We ran SevenNet-l3i5 (machine-learned potential) on Pb2HfSnO6 (space group P4/mmm) (at 4 GPa) and found that its volume per atom is 13.8 Å³/atom.
When AlSb (aluminum antimonide) (space group F-43m) is calculated with GW (G0W0@PBE), the calculated electronic band gap is 1.70 eV. Experimentally, AlSb (F-43m) has a band gap of 1.6 eV.
When Mg4CdZnO6 (space group P-3m1) is calculated with GGA-PBE, the calculated electronic band gap is 2.28 eV.
We ran GGA-PBEsol on Ag4AuNiSn2 (space group P-4m2) (remark: doubtful) and found that its density of states at the Fermi level is 0.360 states/eV per atom.
We ran GGA-PBEsol on NiPt3Si4 (space group Pm) and found that its minimum distance from Ni to its nearest neighbors is 2.341 angstrom and its maximum first-shell Ni–neighbour separation r_max is 2.832 angstrom.
We ran GGA-PBEsol on Ag4Al5Cu (space group P-6m2) (-1.5% [0001] uniaxial strain) and found that its a-axis length is 2.915 angstrom, its c lattice constant is 21.20 angstrom, its theoretical density is 6.707 g/cc, its avg. NN distance rNN is 2.685 angstrom, its minimum distance from Cu to its nearest neighbors is 2.535 angstrom and its maximum first-shell Cu–neighbour separation r_max is 2.535 angstrom.
When hexagonal cadmium selenide (+0.5% [0001] uniaxial strain) is calculated with GGA-PBE, the calculated smallest direct gap is 0.519 eV. Experiment gives unstrained CdSe (wurtzite, P63mc) a band gap of 1.75 eV (298 K).
When ordered Al0.25Ga0.75N (space group P-43m) is calculated with PET-MAD-S 1.6 (machine-learned potential), the volume per atom is 11.1 Å³/atom.
We ran MACE-MPA-0 (machine-learned potential) on ordered K0.5Li0.5Br0.5I0.5 (space group R3m) (at a pressure of 1.5 GPa) and found that its volume per atom is 29.9 Å³/atom.
When alpha-tungsten is calculated with GGA-PBEsol, the near-Fermi-level density of states (DOS, window half-width ≈ 0.2 eV) is 0.462 states/eV per atom, the mean Fermi velocity ⟨vF⟩ is 8.222 10⁵ m/s, the direction-averaged Drude plasma frequency is 7.773 eV and the orientationally averaged ρλ figure of merit is 7.936 10⁻¹⁶ Ω m². Experimentally, it has a plasma energy of 6.4 eV. Experimentally, W (Im-3m) has a product of resistivity and mean free path of 10.1 10⁻¹⁶ Ω m² (film, by Fuchs' model, Fuchs-Sondheimer fit of resistivity against thickness).
When ZnSnN2 (zinc tin nitride) (space group R3m) is calculated with GGA-PBEsol, the formation enthalpy is 0.05 eV per atom.
We ran vdW-DF2 on ordered Sn0.5Ge0.5Te (space group P4/mmm) (+1% isotropic strain within the (001) plane) and found that its strain energy Es is 2.219 meV atom⁻¹ and its average in-plane stress (tensile positive) is 0.937 GPa.